Compound	Symmetry	System	Theory	Remark	Result	measured
Ti$_{6}$NbRh$_{5}$	Immm	compare: mixture	RPBE	-	RPBE equilibrium volume 15.57 A^3/atom; energy of formation E$_{f}$ at the RPBE level -0.669 eV atom⁻¹	-
Pr3CuSi2	Pnma	compare: elements	RPBE	4f levels left out	RPBE equilibrium volume 25.98 A^3/atom; energy of formation E$_{f}$ at the RPBE level -0.554 eV atom⁻¹	-
full-Heusler MgPd$_{2}$Sb	-	compare: mixture	RPBE	-	RPBE equilibrium volume 18.06 A^3/atom; energy of formation E$_{f}$ at the RPBE level -0.581 eV atom⁻¹	-
AlB2-type HfB$_{2}$	P6/mmm	compare: elements	RPBE	-	RPBE equilibrium volume 10.13 A^3/atom; energy of formation E$_{f}$ at the RPBE level -0.980 eV atom⁻¹	volume 9.90 Å³/atom (diffraction), formation enthalpy -80 kcal/mol (298 K)
BaCuBi	P63/mmc	compare: mixture	RPBE	-	RPBE equilibrium volume 32.88 A^3/atom; energy of formation E$_{f}$ at the RPBE level -0.564 eV atom⁻¹	volume 30.43 Å³/atom (diffraction)
Sc$_{4}$NiCd	F-43m	compare: elements	RPBE	-	RPBE equilibrium volume 21.84 A^3/atom; energy of formation E$_{f}$ at the RPBE level -0.292 eV atom⁻¹; RPBE max. site moment 0.00 μ_B	-
Zr$_{3}$GeN	Cmcm	compare: mixture	RPBE	-	RPBE equilibrium volume 17.29 A^3/atom; energy of formation E$_{f}$ at the RPBE level -1.095 eV atom⁻¹	-
YAM (Y$_{4}$Al$_{2}$O$_{9}$)	-	compare: mixture	RPBE	-	RPBE equilibrium volume 14.21 A^3/atom; energy of formation E$_{f}$ at the RPBE level -3.228 eV atom⁻¹	volume 13.60 Å³/atom (293 K, diffraction)